Task: estimate the PBE+D3(BJ) result for zinc silicon nitride (R3m).
Answer: calculated minimum vertical band gap 0.908 eV

Task: estimate the HSE06@PBE result for rubidium germanium iodide (Pm-3m).
Answer: calculated minimum vertical band gap 0.746 eV

Task: estimate the GGA-PBEsol result for BYNO (Fm-3m) ((111) plane strained biaxially by -1%).
Answer: calculated minimum vertical band gap 3.013 eV
As measured, unstrained Ba2YNbO6 (Fm-3m) has a band gap of 3.8 eV (powder, diffuse reflectance).

Task: estimate the GGA-PBE result for SnGe2Si3N8 (Pm).
Answer: calculated minimum vertical band gap 2.393 eV

Task: estimate the GW (G0W0@PBE) result for zinc-blende GaP (F-43m) (+1.6% biaxial strain in the (001) plane).
Answer: calculated minimum vertical band gap 2.163 eV
In experiments on unstrained GaP (zincblende, F-43m), the smallest direct gap is 2.78 eV (300 K).

Task: estimate the HSE06@PBE result for AlGaAs2 (P3m1).
Answer: calculated minimum vertical band gap 1.754 eV

Q: What does HSE06@PBE give for GeSi3 (Cmcm) (+3% uniaxial strain along [001])?
A: The calculated minimum vertical band gap is 0.845 eV.

Task: estimate the HSE06@PBE result for AlGaN2 (P3m1) ((0001) plane strained biaxially by +1%).
Answer: calculated minimum vertical band gap 3.775 eV

Q: What does HSE06@PBE give for CdMgS2 (P3m1) (ε_[1-100] = -1%, uniaxial)?
A: The calculated minimum vertical band gap is 2.807 eV.

Task: estimate the HSE06 hybrid DFT result for In8P5As3 (Pm).
Answer: calculated minimum vertical band gap 0.828 eV

Task: estimate the RPBE+D3 result for SnGeSi2O8 (Cmm2).
Answer: calculated minimum vertical band gap 2.545 eV

Task: estimate the HSE06@PBE result for yttria (Pbcn).
Answer: calculated minimum vertical band gap 6.169 eV
In the lab, Y2O3 (Ia-3) shows a band gap of 5.6 eV (approximate).

Q: What does PW91 give for a sheet of Pt2SSe3 (-2% biaxial strain in its plane)?
A: The calculated minimum vertical band gap is 1.581 eV.

Q: What does B3LYP give for AlGaSc2N4 (P3m1) ((0001) plane strained biaxially by -3%)?
A: The calculated minimum vertical band gap is 4.701 eV.

Q: What does DFT-LDA give for anti-CdCl2-type caesium oxide ((0001) plane strained biaxially by +1.2%)?
A: The calculated minimum vertical band gap is 1.654 eV.
Experimentally, unstrained Cs2O (R-3m) has a smallest direct gap of 2.2 eV (powder, 4.2 K, optical absorption).

Task: estimate the PW91 result for Na2TaNbO6 (C2/c).
Answer: calculated minimum vertical band gap 3.847 eV

Q: What does HSE06@PBE give for Ge8SSe7 (Cm) ((001) plane strained biaxially by +2.4%)?
A: The calculated minimum vertical band gap is 1.571 eV.

Q: What does DFT-LDA give for GaIn3S4 (P3m1) (lattice parameters set to In3GaSe4 values)?
A: The calculated minimum vertical band gap is 0.276 eV.

Task: estimate the SCAN result for α-manganese telluride ((0001) plane strained biaxially by +0.8%).
Answer: calculated minimum vertical band gap 1.051 eV
In the lab, unstrained MnTe (NiAs type, P63/mmc) shows a smallest direct gap of 1.3 eV (approximate).

Task: estimate the HSE06@PBE result for germanium disulfide (P42/nmc) ((001) plane strained biaxially by -4.5%).
Answer: calculated minimum vertical band gap 2.747 eV

Q: What does HSE06 hybrid DFT give for ZnCdS2 (P-4m2)?
A: The calculated minimum vertical band gap is 2.138 eV.

Q: What does r2SCAN meta-GGA give for rubidium fluoride (Pm-3m)?
A: The calculated minimum vertical band gap is 7.257 eV.
Experimentally, RbF (Fm-3m) has a band gap of 10.3 eV.

Q: What does GLLB-SC give for KAgH2O2 (Amm2) (at 6 GPa)?
A: The calculated minimum vertical band gap is 2.013 eV.

Task: estimate the HSE06@PBE result for a nanosheet of ReWNbS6 (uniaxially strained in-plane by -1%, normal to a shortest lattice vector).
Answer: calculated minimum vertical band gap 1.899 eV

Q: What does GGA-PBE give for In3Al5N8 (Cm)?
A: The calculated minimum vertical band gap is 1.814 eV.

Q: What does GW (G0W0@PBE) give for hafnium germanate (P-4m2)?
A: The calculated minimum vertical band gap is 2.110 eV.

Task: estimate the vdW-DF result for Zr3HfS8 (P-4m2).
Answer: calculated minimum vertical band gap 0.925 eV

Q: What does PBE0 give for BaCO3 (Pnma)?
A: The calculated minimum vertical band gap is 7.078 eV.

Q: What does PBE+D3(BJ) give for WMoS2Se2 (Pm)?
A: The calculated minimum vertical band gap is 1.451 eV.
As measured, WMoS2Se2 (alloy, P63/mmc) has an optical gap of 1.74 eV (nanostructure, UV-Vis absorbance).

Task: estimate the SCAN result for Au3RbPI (P3m1) (+3% [11-20]/[0001] shear strain).
Answer: calculated minimum vertical band gap 0.595 eV

Task: estimate the AM05 result for scandium tantalate (I-4m2) (ε_[100] = +3%, uniaxial).
Answer: calculated minimum vertical band gap 2.861 eV

Task: estimate the GGA-PBE result for AlGa5N6 (R3) (ε_[0001] = +0.8%, uniaxial).
Answer: calculated minimum vertical band gap 2.016 eV